Calculated properties

According to DFT (PBE), Ga<sub>5</sub>AlN<sub>6</sub> (space group P3m1, no. 156) (-3.6% biaxial strain parallel to (10-10), zero out-of-plane strain) has a mean NN distance of 1.903 Å, a minimum first-shell distance around N of 1.857 Å and a maximum first-shell N–neighbour separation r<sub>max</sub> of 1.927 Å. According to PBEsol+D3(BJ), Al<sub>3</sub>B<sub>5</sub>N<sub>8</sub> (space group Cm, no. 8) (uniaxial strain ∥ [100]: +1%) (remark: doubtful) has a hole effective mass (harmonic mean over directions) of 0.707 mₑ. According to DFT-LDA, Sc<sub>2</sub>InN<sub>3</sub> (space group Immm, no. 71) (uniaxial strain ∥ [100]: -2.4%) has a hole effective mass (harmonic mean over directions) of 0.547 mₑ, a ΔE vs. the undeformed cell of 8.077 meV per atom and a uniaxial stress σ (positive in tension) of -9.617 GPa. According to r2SCAN meta-GGA, indium(III) phosphate (InPO<sub>4</sub>) (space group P3<sub>1</sub>21, no. 152) (remark: doubtful: it includes the strain energy of another functional's geometry) has an enthalpy of formation of -2.20 eV atom⁻¹. At the DFT (PBE) level, delafossite AuAlO<sub>2</sub> (space group R-3m, no. 166) (remark: without LO-TO splitting) shows a top zone-centre optical mode of 674 1/cm. According to r2SCAN meta-GGA, GaB5As6 (space group Pmm2) (-1% uniaxial strain along [001]) has a lattice parameter a of 3.479 Å, a cell length b of 10.53 Å, a c-axis length of 4.894 Å, a density ρ of 5.309 g/cm³, a mean NN distance of 2.101 Å and a minimum first-shell distance around As of 2.053 Å. According to r2SCAN meta-GGA, ordered W<sub>0.5</sub>Mo<sub>0.5</sub>N (space group Pmma, no. 51) (uniaxial strain ∥ [010]: +3%) has an atomic volume of 10.2 Å³/atom. According to SevenNet-0 (machine-learned potential), ordered PdGe<sub>0.5</sub>Si<sub>0.5</sub> (space group P2<sub>1</sub>/m, no. 11) has an enthalpy of formation of -0.51 eV atom⁻¹. In the lab, unstrained Ba3Si6N2O12 (P-3) shows a = 7.505, c = 6.47 Å. According to r2SCAN meta-GGA, Ba<sub>3</sub>Si<sub>6</sub>N<sub>2</sub>O<sub>12</sub> (space group P-3, no. 147) (uniaxial strain ∥ [1-100]: +2%) has a lattice parameter a of 7.620 Å, a c-axis length of 6.469 Å, a density ρ of 4.143 g/cm³, a mean NN distance of 1.772 Å, a minimum first-shell distance around Si of 1.589 Å and a maximum first-shell Si–neighbour separation r<sub>max</sub> of 1.744 Å. Experiment gives Ta2O5 (Amm2) at ambient pressure a band gap of 4.0 eV (powder, diffuse reflectance). At the HSE06@PBE level, tantalum(V) oxide (Ta<sub>2</sub>O<sub>5</sub>) (space group I4/mmm, no. 139) (under 4 GPa) shows a calculated minimum vertical band gap of 3.536 eV. At the GFN1-xTB (tight binding) level, PbSi<sub>5</sub>Ge<sub>6</sub> (space group C2, no. 5) shows a v<sub>t</sub> (polycrystal) of 2.767 km/s and a Debye temperature derived from elastic moduli of 317.0 K. In the lab, Ni3Ga (Pm-3m) shows a saturation moment per atom of 0.029 μB (doped with 0.1 at.% Fe; printed per Fe atom, magnetization). According to rSCAN, Ni<sub>3</sub>Ga (space group Pm-3m, no. 221) (lattice parameters set to Ni<sub>3</sub>Si values) has a magnetic moment per atom of 0.23 μB per atom. According to RPBE, In<sub>2</sub>AlGaO<sub>6</sub> (space group R3, no. 146) has a hole effective mass (harmonic mean over directions) of 1.749 mₑ. At the RPBE level, FeSi-type cobalt monogermanide (under 20 GPa) shows an atomic volume of 11.5 Å³/atom. According to DFT-LDA, cubic PbCdCs₂I₆ (space group Fm3̄m) has a C44 of 5.80 GPa, a Voigt-Reuss-Hill Poisson ratio ν<sub>VRH</sub> of 0.333, a v<sub>L</sub> (polycrystal) of 2.690 km/s, a v<sub>t</sub> (polycrystal) of 1.346 km/s and a Debye temperature derived from elastic moduli of 128.7 K. According to DFT (PBE), VMoC<sub>2</sub> (space group P4/mmm, no. 123) (lattice parameters set to VNbC<sub>2</sub> values) has a D(E) averaged from about 0.2 eV below to about 0.2 eV above E<sub>F</sub> of 0.617 states/eV per atom, an average Fermi velocity of 5.017 10⁵ m/s, a Hill-averaged shear modulus G<sub>H</sub> of 168.6 GPa, a Hill-averaged Young's modulus of 415.1 GPa, a C11 of 477.5 GPa and a C12 of 163.3 GPa.